DFT results

compound, space group, system, method, remark, result, measured
LiIr2NaO6 (lithium iridium sodium oxide), R3, -, DFT-PBEsol, -, calculated density 8.198 g/cm3; average nearest-neighbor distance 1.968 Å; unit-cell parameter a 5.281 Å; c 12.84 Å; avg. NN distance at the Na site (3 neighbors) 2.105 Å, -
moganite (silica), -, -, DFT-PBEsol, -, average volume per atom 13.0 Å³/atom, "volume = 12.67 Å³/atom (298 K, diffraction)"
Ca2NbIrO6 (calcium niobium iridium oxide), Fm-3m, -, DFT-PBEsol, -, lowest zone-center optical phonon frequency (negative if imaginary) -218.1 cm-1; ⟨ε∞⟩ 7.841; direction-averaged n(0) 2.800; birefringence Δn (ne − no) 0.000, -
Mn-Co compound MnCo3, P4/mmm, -, MACE-MPA-0 (machine-learned potential), -, lowest zone-center optical phonon frequency (negative if imaginary) 109.5 cm-1, -
CdAl4Sb4Se, R3m, +1.2% uniaxial strain along [11-20], DFT-HSE06, -, unit-cell parameter a 4.361 Å; c 53.21 Å; calculated density 4.436 g/cm3; average nearest-neighbor distance 2.622 Å; d_min(Al–first shell) 2.412 Å; longest Al bond length in the first coordination shell 2.681 Å, -
MgCdSn4O6 (magnesium cadmium tin oxide), Pm, biaxially strained by +1% in the (001) plane, rev-vdW-DF2, -, average volume per atom 18.2 Å³/atom, -
CsAgS3, C2/c, -, PET-OMat-S (machine-learned potential), -, heat of formation -0.46 eV/atom, -
Cu-Ag-In compound Cu3AgIn5, I-4m2, -, DFT-r2SCAN, -, average volume per atom 20.2 Å³/atom, -
Sr2Sn2SeS3, I4/mmm, -, DFT-HSE06, -, theoretical lowest direct band-gap energy E_dir 0.326 eV, -
copper zinc germanium sulfide, Ama2, -, PET-OMat-S (machine-learned potential), -, average volume per atom 19.1 Å³/atom, -
SnO, Pnma, -, DFT (LDA), -, theoretical energy gap 1.43 eV, SnO (P4/nmm): band gap = 0.7 eV
ScZrTaO6 (scandium zirconium tantalum oxide), P42nm, at a pressure of 20 GPa, HSE06+BSE, -, refractive index at λ = 589 nm from the Bethe–Salpeter equation 2.322, -
Ba2SrRhSe6 (barium strontium rhodium selenide), Fm-3m, -, DFT (LDA), -, density of states N(E) averaged over approximately EF ± 0.2 eV 1.404 states/eV per atom; maximum site-projected spin moment 0.000 μB, -
TaW3Te8 (tantalum tungsten telluride), P-6m2, -, r2SCAN+rVV10, -, average volume per atom 26.2 Å³/atom, -
CuGe2As3, Imm2, -, DFT-r2SCAN, -, unit-cell parameter a 3.970 Å; cell length b 11.83 Å; c 5.621 Å; calculated density 5.453 g/cm3; average nearest-neighbor distance 2.376 Å, -
Sr-Cd-Ga compound Sr4Cd3Ga, Pmm2, -, DFT-r2SCAN, -, heat of formation -0.35 eV/atom, -
Ti-Ni-Zn compound TiNi2Zn, P4/mmm, -, DFT-PBEsol, -, density of states N(E) averaged over approximately EF ± 0.2 eV 0.844 states/eV per atom; mean Fermi velocity ⟨vF⟩ 2.892 10⁵ m/s, -
CrHf2NbN4 (chromium hafnium niobium nitride), C2/m, with the lattice vectors of CrTi2NbN4, BLYP, -, theoretical energy gap 0.00 eV, -
quaternary Heusler MnRhCoSn, -, -, DFT-r2SCAN, -, heat of formation -0.39 eV/atom, -
Ta-Cr-Co compound Ta5Cr4Co, P4/mmm, -, DFT-PBEsol, -, calculated density 13.66 g/cm3; average nearest-neighbor distance 2.637 Å; unit-cell parameter a 3.063 Å; c 15.18 Å; avg. NN distance at the Cr site (8 neighbors) 2.646 Å, -
ZnMn2CrO6 (zinc manganese chromium oxide), R3, "+1.5% (0001) biaxial strain, out-of-plane dimension fixed", SOGGA11, "doubtful: the average over energy may be far from the value at the Fermi level itself, and can even change the other way", density of states N(E) averaged over approximately EF ± 0.2 eV 0.277 states/eV per atom; spin polarisation near the Fermi level 94.66 %, -
Cu2AlBSe4, I-4, -, PET-OMAD-S+D3(BJ) (machine-learned potential), -, heat of formation -0.30 eV/atom, -
Ru-Al compound RuAl2, Fm-3m, -, HSE12s, -, density of states N(E) averaged over approximately EF ± 0.2 eV 0.338 states/eV per atom; mean Fermi velocity ⟨vF⟩ 9.565 10⁵ m/s, -
BaCuPTe4, I-4, -, SevenNet-l3i5 (machine-learned potential), -, average volume per atom 35.8 Å³/atom, -
Ga2AlP3 (gallium aluminum phosphide), P3m1, -, DFT-r2SCAN, -, theoretical lowest direct band-gap energy E_dir 2.204 eV, -
C6H6Se6, P21/c, -, PBEsol+D3, -, effective mass of electrons 2.03 m_e, -
AuS2Br, C2221, -, SCAN+rVV10, -, heat of formation -0.22 eV/atom, -
ZnHgV2O7 (zinc mercury vanadium oxide), C2, "ordered, space group C2, 33% unlike pairs", DFT-HSE06, doubtful: it includes the strain energy of another functional's geometry, energy difference ΔE with respect to the C2 arrangement having 100% dissimilar-atom pairs 23.57 meV/atom, -
FeCo2Ge (iron cobalt germanide), P4/mmm, biaxially strained by +1.6% in the (001) plane, MACE-MPA-0 (machine-learned potential), -, strain energy 2.355 meV/atom; average in-plane stress (σxx + σyy)/2 (tensile > 0) 2.142 GPa, -
C18H24N2O4, P-1, -, r2SCAN+D3(BJ), -, theoretical lowest direct band-gap energy E_dir 1.154 eV, -
TiVO3 (titanium vanadium oxide), Pm-3m, -, DFT-r2SCAN, not the ground state, calculated density 4.401 g/cm3; average nearest-neighbor distance 2.064 Å; unit-cell parameter a 3.812 Å; avg. NN distance at the V site (12 neighbors) 2.695 Å, -
GaAg3, P63/mmc, -, DFT-PBEsol, -, heat of formation -0.04 eV/atom, -